Computed values

DFT-PBEsol predicts that Hf2CaBaO6 (Pmm2, orthorhombic) (under an applied pressure of 2 GPa) has a cell volume per atom of 14.0 Å3/atom. MACE-MPA-0 (machine-learned potential) predicts that WMoAl10 (P312) (-1% uniaxial strain along [11-20]) has a cell volume per atom of 15.1 Å3/atom. GFN1-xTB (tight binding) gives beta-Si3N4 (P63/m) (+2% biaxial strain in the (0001) plane, other dimensions held) a hole eff. mass (directional harmonic avg.) of 1.805 mₑ, a strain energy per atom of 13.02 meV per atom and an average in-plane normal stress (+ tensile, − compressive) of 8.824 GPa. PET-OMat-S (machine-learned potential) gives 2H AlCu3 martensite a cell volume per atom of 12.4 Å3/atom. SevenNet-l3i5 (machine-learned potential) predicts that InScLi2O4 (I-4m2, tetragonal) has a cell volume per atom of 10.9 Å3/atom. DFT-PBE gives SbRuO3 (R3c, rhombohedral) a calculated bandgap of 0.00 eV. PBEsol+D3(BJ) predicts that In2SeS (P-3m1, trigonal) (ε_biax = -0.5% in the (0001) plane) has a hole eff. mass (directional harmonic avg.) of 0.189 mₑ, a strain energy per atom of 0.355 meV per atom and an average in-plane normal stress (+ tensile, − compressive) of -0.448 GPa. DFT-PBEsol predicts that Ta2B (I4/mcm, tetragonal) has a cell volume per atom of 13.4 Å3/atom. As measured, it has a volume of 13.56 Å³/atom (diffraction). PBE+D3(BJ) predicts that HgCdCl4 (P-4m2, tetragonal) has a ΔEf of -0.87 eV/atom. DFT-PBE predicts that Ba2CaSn3O9 (P4/mmm) has an electron effective mass m* of 0.15 mₑ. DFT (LDA) predicts that BaCdOSe (Cmcm) has an electron effective mass m* of 0.15 mₑ. DFT-PBE gives hexagonal Ta2N (P-31m, trigonal) (under uniaxial strain of +2.4% in the [0001] direction) (remark: doubtful) a strain energy per atom of 7.422 meV per atom. DFT-PBEsol gives a free-standing 2D crystal of MoWTe4 (uniaxial ε = +1% along the shortest lattice translation) an in-plane strain perpendicular to the loading direction of -0.274 %. DFT (r2SCAN) predicts that osbornite (TiN) (+4.5% shear deformation between [001] and [110]) has a calculated bandgap of 0.00 eV. Experimentally, unstrained TiN (rock-salt (B1), Fm-3m) has a band gap of 0 eV (a metal, no gap). PET-OMat-S+D3(BJ) (machine-learned potential) gives Bi2O2Se (I4/mmm, tetragonal) (under uniaxial strain of -0.8% in the [001] direction) a cell volume per atom of 18.3 Å3/atom. Measurements on unstrained Bi2O2Se (I4/mmm) find a volume of 18.49 Å³/atom (diffraction). DFT-PBEsol predicts that CuK4As2 (R-3m, rhombohedral) has a ΔEf of -0.29 eV/atom. DFT-PBEsol gives Cu9Ni (P-6m2, hexagonal) (+2% axial strain along [11-20] at fixed cross-section) a D(E) averaged from about 0.2 eV below to about 0.2 eV above EF of 0.417 states/eV per atom, a spin polarization near EF of -5.66 %, a maximum local spin moment of 0.149 μB and a uniaxial stress σ (positive in tension) of 5.159 GPa. DFT (r2SCAN) gives Co2CaC2O7 (R32, rhombohedral) a magnetic moment per atom of 0.00 μ_B/atom. DFT-PBE gives TaBiSr2O6 (Pmm2, orthorhombic) (fixed Ba2BiTaO6 cell) (remark: doubtful) a hole eff. mass (directional harmonic avg.) of 1.085 mₑ. PW91 gives Ga5As4Sb (Cm, monoclinic) (under uniaxial strain of +4.5% in the [010] direction) (remark: doubtful: the gap is so narrow that the bands may be crossed or inverted) a calculated bandgap of 0.13 eV. DFT-PBE predicts that ScSn2BiO6 (Imm2) (-1.5% biaxial strain in the (001) plane) has a cell volume per atom of 15.3 Å3/atom. hybrid DFT (HSE06) gives MoSnS2Se2 (P-6m2, hexagonal) (remark: doubtful: the step to a band edge, which was taken from another method's bands, may not hold here) a calculated bandgap of 0.29 eV. LDA+U predicts that V2WTiO8 (Pm) (on the lattice of Hf2WTiO8) has a calculated bandgap of 0.00 eV. PBE+D4 gives CuCaOTe (Pmmm, orthorhombic) (remark: without LO-TO splitting) a highest-frequency Γ mode without LO–TO splitting of 383 1/cm.